DFT results

At the SG4 level, AgZnNbO4 (I-4, No. 82) shows a computed band-gap energy of 1.99 eV. According to rigid-ion Morse (force field), SrAl2O4 (Ama2, No. 40) (remark: without LO-TO splitting) has a top zone-centre optical mode of 868 cm^-1. According to r2SCAN, TaP (I4_1md, No. 109) (-1.5% biaxial strain in the (100) plane) has a V/N of 15.5 Å3/atom. At the MACE-MPA-0 (machine-learned potential) level, Ca3PbSe4 (P4/mmm) shows a formation enthalpy of -1.67 eV/atom. According to HSE06+D3, SbAlCl6 (C2/m, No. 12) (remark: doubtful) has an average electron effective mass of 5.43 m0. According to PBEsol+DMFT, CaV2In4 (I4/mmm, No. 139) (remark: not the ground state) has a computed band-gap energy of 0.00 eV. According to vdW-DF-cx, Ru2AgCu5 (P3m1) (+3% uniaxial strain along [0001]) has a computed band-gap energy of 0.00 eV. According to PBEsol, Pb4SSe2Te (P2/m) has a V/N of 29.0 Å3/atom. At the r2SCAN+rVV10 level, Pb4Sb6S13 (P1, No. 1) (at 1.5 GPa) shows an a of 3.959 Å, a b lattice parameter of 16.26 Å, a lattice constant c of 17.25 Å, a crystal density of 5.975 g/cm³, a mean nearest-neighbour distance of 2.561 Å and a shortest Sb nearest-neighbour distance of 2.421 Å. Experimentally, Pb4Sb6S13 (triclinic, P-1) at ambient pressure has a density of 5.7 g/cm³ (synthetic, hydrothermal, X-ray density). According to r2SCAN+rVV10, Hg3Zn2STe4 (R3m) has a V/N of 30.2 Å3/atom. At the PBEsol+SOC level, beta-MnB (+1.5% biaxial strain in the (010) plane) shows a DOS within ~0.2 eV of E_F of 0.546 states/eV per atom, a highest spin moment of any atom of 1.978 Bohr magnetons and a maximum absolute site-resolved orbital moment m_orb of 0.017 Bohr magnetons. According to r2SCAN-L, KInMo2O8 (P-3m1) (remark: doubtful) has a directionally averaged hole effective mass (harmonic mean) of 3.064 m0. According to optPBE-vdW, MgTaRh2 (P4/mmm, No. 123) has a formation enthalpy of -0.57 eV/atom. At the HSE06 level, Ti2NbSb (Ama2, No. 40) (-2.25% biaxial strain in the (001) plane) shows a computed band-gap energy of 0.00 eV. According to rVV10, ordered InSe1.25S0.75 (Cm, No. 8) (Cm order with 40% unlike pairs) has a V/N of 26.0 Å3/atom. According to PBEsol+DMFT, MgLaFe2Sb2 (P-3m1, No. 164) has a largest persistent d-electron local moment in the paramagnet of 1.296 Bohr magnetons, a largest unscreened (instantaneous) d-shell local moment of 2.057 Bohr magnetons and a quasiparticle mass renormalization of 2.520. At the r2SCAN level, V3GaO8 (Cm, No. 8) (spins alternating (010) planes) shows a crystal density of 4.307 g/cm³ and a mean nearest-neighbour distance of 1.791 Å. According to HSE06, Ag2SiSSe2 (Cmc2_1, No. 36) has a computed smallest direct gap of 2.286 eV. According to rev-vdW-DF2, Sn2In2Te5 (P-3m1, No. 164) (P-3m1 order with 29% unlike pairs) has a V/N of 31.7 Å3/atom. At the r2SCAN level, Mg3Y3PtAuAl (P-6, No. 174) shows a formation enthalpy of -0.72 eV/atom. According to HSE06, BaSrGeS4 (P21/m) (-1.6% uniaxial strain along [100]) has a V/N of 26.7 Å3/atom. According to HSE06, LuCuSb2 (P4/nmm, No. 129) has a formation enthalpy of -0.65 eV/atom. According to r2SCAN, TlGaF6 (R-3, No. 148) (on the lattice of InGaF6) has a Voigt–Reuss–Hill shear modulus of 25.77 GPa, a polycrystalline Young's modulus (Hill) of 64.32 GPa, an elastic tensor component C11 of 69.87 GPa, an elastic tensor component C12 of 9.37 GPa and an elastic tensor component C13 of 40.67 GPa. At the HSE06 level, NbAu5 (Cmmm, No. 65) shows a V/N of 17.6 Å3/atom. At the PBEsol level, YAlTa2O8 (I-4, No. 82) shows a formation enthalpy of -3.10 eV/atom. According to PBE0, Si3As4 (P-43m) has a computed smallest direct gap of 1.722 eV. According to MACE-MPA-0 (machine-learned potential), Pd12CuSn3 (P4/mmm, No. 123) has a Voigt–Reuss–Hill shear modulus of 50.33 GPa, a polycrystalline Young's modulus (Hill) of 134.9 GPa, an elastic tensor component C11 of 187.9 GPa, an elastic tensor component C12 of 115.6 GPa, an elastic tensor component C13 of 120.8 GPa and an elastic tensor component C33 of 174.9 GPa. According to HSE06+D3(BJ), V2Sn3Se10 (C2/m) has a highest spin moment of any atom of 1.407 Bohr magnetons. According to revTPSS, 1T-PdSe2 (P-3m1) has a V/N of 19.8 Å3/atom. Experimentally, PdSe2 (Pbca) has a volume of 21.20 Å³/atom (diffraction). At the r2SCAN level, NaBaTiBiO6 (F-43m, No. 216) (+0.5% biaxial strain in the (001) plane) (remark: doubtful) shows an average electron effective mass of 0.34 m0. According to r2SCAN, Cu4PtNi (Pm, No. 6) has a DOS within ~0.4 eV of E_F of 0.535 states/eV per atom. At the PBEsol+DMFT level, CrNbN2 (Cm, No. 8) shows a largest persistent d-electron local moment in the paramagnet of 2.593 Bohr magnetons and a largest unscreened (instantaneous) d-shell local moment of 2.873 Bohr magnetons.